beta-AgI3O8: calculated and measured properties

Volume. Calculations give 16.35 Å³/atom with r²SCAN and 15.6 Å³/atom with r²SCAN+rVV10. Measurements give 16.15 Å³/atom (293 K, diffraction).